We ran PBE on Mg6SiSnGe (space group No. 44) and found that its longest Ge bond length in the first coordination shell is 2.813 Å. We ran HSE06@PBE on a two-dimensional crystal of ordered MoSe0.5S1.5 (+1.6% uniaxial strain along the shortest lattice vector, other dimensions fixed) and found that its VBM depth below vacuum is 5.86 eV. We ran PBE on rock salt TiN (space group No. 225) and found that its volume is 9.6 Å³ per atom. In the lab, it shows a volume of 9.49 Å³/atom (diffraction). We ran LDA on Cd2MnO4 (space group No. 69) (under an applied pressure of 5 GPa) and found that its net spin moment is 0.00 μB per atom. We ran HSE06@PBE on MgZn2O3 (space group No. 156) (-0.75% biaxial strain parallel to (0001)) and found that its theoretical direct gap E_g,dir is 3.000 eV. Experimentally, MgZn2O3 (alloy, P63mc) has a band gap of 3.99 eV (film, optical transmission). When Sr2InVS6 (space group No. 25) (under an applied pressure of 4 GPa) is calculated with PBEsol, the longest V bond length in the first coordination shell is 2.363 Å and the ΔV/V_0 is -7.212 %. When Ca2CuFe2P4 (space group No. 72) is calculated with PBE, the volume is 16.2 Å³ per atom. We ran PET-OMat-S (machine-learned potential) on YSeH (space group No. 187) (+1.5% biaxial strain parallel to (0001)) and found that its strain energy is 4.911 meV/atom and its mean biaxial stress (tension positive) is 3.023 GPa. We ran TPSS on ordered Sn0.2Ge0.4Si0.4 (space group No. 8) and found that its theoretical direct gap E_g,dir is 0.545 eV. When WReS2Se2 (space group No. 187) is calculated with r2SCAN, the D(E) averaged from about 0.2 eV below to about 0.2 eV above E_F is 0.377 states/eV per atom. We ran PBE on ZrVSiGe (space group No. 25) and found that its D(E) averaged from about 0.2 eV below to about 0.2 eV above E_F is 0.902 states/eV per atom and its average Fermi velocity is 2.879 10⁵ m/s. When SiSe2 (space group No. 180) is calculated with HSEsol, the theoretical direct gap E_g,dir is 1.857 eV.